r2SCAN+rVV10 predicts that Rb2PtTe2 in Immm has a K/G of 2.65, a speed of longitudinal sound waves of 2.61 km s⁻¹, a transverse wave speed cT of 1.31 km s⁻¹, an average sound velocity of 1.47 km s⁻¹, a ΘD of 135 K and a lower limit of lattice thermal conductivity of 0.28 W m-1 K-1. DFT-r2SCAN gives TbNi₄Si in Cmmm, #65 a D(EF) of 0.59 per eV per atom. r2SCAN+rVV10 gives La₆PdSb₂ in P-62m, #189 a mean atoms-in-molecules (AIM) charge on La of 0.92 e, a mean atoms-in-molecules (AIM) charge on Pd of -1.93 e and a mean atoms-in-molecules (AIM) charge on Sb of -1.80 e. In experiments on BiTaO4 (P-1), the band gap is 2.77 eV (powder, UV-visible diffuse reflectance). DFT-HSE06 gives BiTaO4 in C2/c a calculated energy band gap of 3.60 eV. DFT-r2SCAN gives K3ReO2(CN)4 in P-1 a m*_DOS (electrons) of 9.1 m0, a 300 K effective density of conduction-band states NC of 6.9e+20 cm^-3, an energy of the next conduction band above the lowest one of 0.00 eV, a hole effective mass of 23 m0, a density of states effective mass of holes of 19 m0 and a valence band effective density of states Nv at room temperature of 2e+21 cm^-3. r2SCAN shifted to the HSE06 gap predicts that WMn2P12 in C2/c has a calculated onset–gap separation (E_onset − E_gap) of 0.53 eV, an energy at which direct absorption first reaches 10 per micrometre of 1.92 eV, a direct optical absorption coefficient α at λ = 589 nm of 17 per μm and a η_max of an ideal 0.5 μm thick solar cell (direct transitions only) of 11.1 %. DFT-r2SCAN gives SrTiNiP₂ in I-4m2, #119 an unsigned quadrupole coupling constant (QCC) of Ti of 20.1 MHz, a highest nuclear quadrupole resonance frequency of titanium of 4.30 MHz, a zz component of the Ni electric-field-gradient tensor in its principal axis system of 3.14 ×10²¹ V/m², an EFG asymmetry parameter η at the Ni site of 0.00, an unsigned quadrupole coupling constant (QCC) of Ni of 12.3 MHz and a highest nuclear quadrupole resonance frequency of nickel of 6.15 MHz. r2SCAN+U+rVV10 gives K₂TlTiBr₆ in P-1, #2 a local magnetic moment on Ti of 0.89 Bohr magnetons.